| Crystal | Symmetry | Case | experiment | Theory | Average volume per atom [Å³ per atom] |
|---|---|---|---|---|---|
| N8Si3Zr3 | P-6, hexagonal | - | - | MACE-MPA-0 (machine-learned potential) | 14 |
| La2RuAlO6 (lanthanum ruthenium aluminum oxide) | P4/mmm, tetragonal | - | - | r2SCAN meta-GGA | 12 |
| BaCoOS | Cmcm, orthorhombic | - | - | DFT (PBE) | 19 |
| Cd2SSe | P-4m2 | -2% uniaxial strain along [100] | - | PBEsol+D3 | 26 |
| MnFeCo3Ni3 | P4mm | -1% uniaxial strain along [110] | - | PET-OMat-S (machine-learned potential) | 11 |
| AsBaCdF | P4/nmm, tetragonal | under uniaxial strain of +1% in the [001] direction | - | MACE-MPA-0 (machine-learned potential) | 25 |
| MgCdTe2 | P-4m2 | - | - | DFT (PBEsol) | 34 |
| SSe2Sn3 | I4/mmm, tetragonal | - | - | DFT (PBE) | 27 |
| NiRu3Si8 (nickel ruthenium silicide) | Pm-3m, cubic | - | - | DFT-LDA | 14 |
| Cs2GeI6Pb | P4/mmm, tetragonal | - | - | DFT (PBE) | 48 |
| Cs2ZrBr3I3 | R3m | +3% biaxial strain in the (0001) plane | - | r2SCAN meta-GGA | 44 |
| LaMn2Si2 (lanthanum manganese silicide) | I4/mmm, tetragonal | (001) plane strained biaxially by +1.5% | unstrained LaMn2Si2 (I4/mmm): volume = 17.96 Å³/atom (diffraction) | DFT (PBEsol) | 17 |
| MoO6Se | P4/mmm, tetragonal | at 2.5 gigapascals | - | MACE-MPA-0 (machine-learned potential) | 13 |
| cobalt (Co) | Fm-3m, cubic | - | volume = 11.17 Å³/atom (diffraction) | DFT (PBEsol) | 10 |
| orthorhombic perovskite barium titanate | - | - | volume = 12.85 Å³/atom (diffraction) | CHGNet 0.3.0 (machine-learned potential) | 14 |
| ordered NaTa0.5Nb0.5O3 | R3, rhombohedral | (0001) plane strained biaxially by -1% | - | CHGNet 0.3.0 (machine-learned potential) | 12 |
| ordered Cd0.5Zn0.5Se0.5Te0.5 | R3m, rhombohedral | (10-10) plane strained biaxially by -1.2% | - | MACE-MPA-0 (machine-learned potential) | 30 |
| EuGa2S2Se2 | Pm, monoclinic | - | - | PET-OMat-S (machine-learned potential) | 25 |
| half-Heusler PtSbSc | - | - | - | DFT (PBE) | 22 |
| Ta2MoC3 | C2/m | -1.5% uniaxial strain along [001] | - | DFT (PBEsol) | 11 |
| C2NbSi | P3m1, trigonal | (0001) plane strained biaxially by +1% | - | r2SCAN meta-GGA | 12 |
| Sc3Al2InN6 | C2/m | +1.5% biaxial strain in the (001) plane | - | SevenNet-0 (machine-learned potential) | 11 |
| B3InN3P | P3m1, trigonal | - | - | PBE+D3(BJ) | 11 |
| GeSiTaZr | Pmm2, orthorhombic | - | - | DFT (PBEsol) | 17 |